DFT results

Calculations on Ca1 Cl6 Na2 Sn1 [R3] with B3LYP+SOC yield a frequency of the lowest Γ-point optical mode (negative values denote imaginary frequencies) of 71.20 cm-1.

Calculations on Co1 Hf2 V3 [R3̄m] (+2% uniaxial strain along [11-20], other dimensions held) with PBEsol yield a frequency of the lowest Γ-point optical mode (negative values denote imaginary frequencies) of 102.9 cm-1.

Calculations on Bi2O2Te [I4/mmm] (+1.6% biaxial strain in the (110) plane) with PBEsol yield a frequency of the lowest Γ-point optical mode (negative values denote imaginary frequencies) of 35.39 cm-1.

With rigid-ion Morse (force field), we obtain for O1 Zn1 [P6₃mc] a frequency of the lowest Γ-point optical mode (negative values denote imaginary frequencies) of 30.32 cm-1.

With LDA, we obtain for SnGeS4 [I-4] (+4.5% biaxial strain in the (100) plane) a frequency of the lowest Γ-point optical mode (negative values denote imaginary frequencies) of 58.93 cm-1.

Calculations on C6 Nb1 Zr5 [P3̄m1] (on the lattice of NbTi5C6) with PBEsol yield a frequency of the lowest Γ-point optical mode (negative values denote imaginary frequencies) of 134.7 cm-1.

With r2SCAN, we obtain for In2 S3 [R3̄c] (-0.5% biaxial strain in the (10-10) plane) a frequency of the lowest Γ-point optical mode (negative values denote imaginary frequencies) of 65.42 cm-1.

With PBEsol, we obtain for Cd1 Te5 Zn4 [Imm2] a frequency of the lowest Γ-point optical mode (negative values denote imaginary frequencies) of 35.72 cm-1.

Calculations on K2NiF4-type Ca₂SiO₄ [I4/mmm] (+2% biaxial strain in the (100) plane) with PBE0 yield a frequency of the lowest Γ-point optical mode (negative values denote imaginary frequencies) of 186.8 cm-1.

Calculations on L21 Co₂MnGa with SevenNet-l3i5 (machine-learned potential) yield a frequency of the lowest Γ-point optical mode (negative values denote imaginary frequencies) of 163.8 cm-1.

Calculations on K3O4Cl [I4/mmm] with r2SCAN yield a frequency of the lowest Γ-point optical mode (negative values denote imaginary frequencies) of 43.55 cm-1.

Calculations on Al2 Hf1 Ni4 Zr1 [P6̄m2] with HSE06 yield a frequency of the lowest Γ-point optical mode (negative values denote imaginary frequencies) of 117.5 cm-1.

Calculations on S3 Ti1 [Cmcm] (-1.5% biaxial strain in the (010) plane) with GFN1-xTB (tight binding) (remark: doubtful: it relaxed to a cell whose proportions differ from the given one's by over 8%) yield a frequency of the lowest Γ-point optical mode (negative values denote imaginary frequencies) of 95.40 cm-1.

With r2SCAN, we obtain for C3 Y4 [I4̄3d] a frequency of the lowest Γ-point optical mode (negative values denote imaginary frequencies) of 73.17 cm-1.

With HSE06, we obtain for Ti2 Zn1 [P6̄2m] (remark: doubtful: it relaxed to a cell whose proportions differ from the given one's by over 8%) a frequency of the lowest Γ-point optical mode (negative values denote imaginary frequencies) of 128.3 cm-1.

With PBEsol, we obtain for Ba1 O6 Ta2 [P3̄1m] (-3% biaxial strain in the (11-20) plane) a frequency of the lowest Γ-point optical mode (negative values denote imaginary frequencies) of 29.13 cm-1, a direction-averaged optical dielectric constant of 4.107 and a long-wavelength index of refraction (isotropic average) of 2.026.

With r2SCAN, we obtain for Hf2 Mo1 [Cmcm] (-1% uniaxial strain along [010]) a frequency of the lowest Γ-point optical mode (negative values denote imaginary frequencies) of 68.84 cm-1.

Calculations on ceria (CeO₂) with r²SCAN+D3(BJ) yield a frequency of the lowest Γ-point optical mode (negative values denote imaginary frequencies) of 273.2 cm-1, a direction-averaged optical dielectric constant of 6.908, a long-wavelength index of refraction (isotropic average) of 2.628 and an optical anisotropy Δn (ne − no) of 0.000. In experiments on it, the electronic permittivity is 5.31 (single crystal, transmissivity and reflectivity) and the refractive index is 2.2 (fluorite, infrared).

Calculations on Be2 Mg1 S2 Se1 [Cc] (+1.2% uniaxial strain along [001]) with PBEsol yield a frequency of the lowest Γ-point optical mode (negative values denote imaginary frequencies) of 87.49 cm-1.

With PBEsol, we obtain for Al2 B4 Hf3 [R32] (-1.6% uniaxial strain along [1-100]) a frequency of the lowest Γ-point optical mode (negative values denote imaginary frequencies) of 114.9 cm-1.

With PBEsol, we obtain for Al1 Au8 [I4/mmm] a frequency of the lowest Γ-point optical mode (negative values denote imaginary frequencies) of 49.18 cm-1.

Calculations on Mg2SeTe [R3m] with PBEsol yield a frequency of the lowest Γ-point optical mode (negative values denote imaginary frequencies) of 44.08 cm-1, a lattice thermal conductivity at 300 K, averaged over x, y and z of 9.012 W/mK, a κph(300 K) perpendicular to the c axis of 9.764 W/mK, a c-axis phonon thermal conductivity κph at T = 300 K of 7.507 W/mK and an isotopically pure lattice thermal conductivity κ_pure at 300 K, averaged over x, y and z of 9.380 W/mK.

With HSE06, we obtain for Al3 Mn1 Rh2 [P4/mmm] (+0.75% biaxial strain in the (001) plane) a frequency of the lowest Γ-point optical mode (negative values denote imaginary frequencies) of 109.1 cm-1.

With PBEsol, we obtain for As1 Cs2 F6 Rb1 [Fm3̄m] (+0.8% uniaxial strain along [110]) a frequency of the lowest Γ-point optical mode (negative values denote imaginary frequencies) of -56.59 cm-1.

With PET-MAD-S 1.6 (machine-learned potential), we obtain for Be1 S3 Zn2 [Imm2] a frequency of the lowest Γ-point optical mode (negative values denote imaginary frequencies) of 97.72 cm-1, a lattice thermal conductivity at 300 K, averaged over x, y and z of 20.45 W/mK and an isotopically pure lattice thermal conductivity κ_pure at 300 K, averaged over x, y and z of 22.00 W/mK.

Calculations on K2 Nb1 O6 Sn1 [Fm3̄m] with PBEsol yield a frequency of the lowest Γ-point optical mode (negative values denote imaginary frequencies) of 149.0 cm-1.

Calculations on Al1 Os6 Si1 [P4/mmm] with PBEsol yield a frequency of the lowest Γ-point optical mode (negative values denote imaginary frequencies) of -74.24 cm-1.

With PET-OMat-S (machine-learned potential), we obtain for Fe1 Zn2 Zr3 [P4/mmm] a frequency of the lowest Γ-point optical mode (negative values denote imaginary frequencies) of 64.89 cm-1.

With CHGNet 0.3.0 (machine-learned potential), we obtain for Ag5 Sr1 [P6/mmm] (+1.5% biaxial strain in the (11-20) plane) a frequency of the lowest Γ-point optical mode (negative values denote imaginary frequencies) of 22.77 cm-1.

With HISS, we obtain for Sn3TaC [Pm-3m] a frequency of the lowest Γ-point optical mode (negative values denote imaginary frequencies) of -65.53 cm-1.

Calculations on O4 Sc1 Ta1 [C2/c] with r2SCAN yield a frequency of the lowest Γ-point optical mode (negative values denote imaginary frequencies) of 105.7 cm-1, a direction-averaged optical dielectric constant of 4.878 and a long-wavelength index of refraction (isotropic average) of 2.209.

Calculations on Pd3Rh [Pm-3m] (on the lattice of Pd3Ag) with MACE-MPA-0 (machine-learned potential) yield a frequency of the lowest Γ-point optical mode (negative values denote imaginary frequencies) of 112.0 cm-1.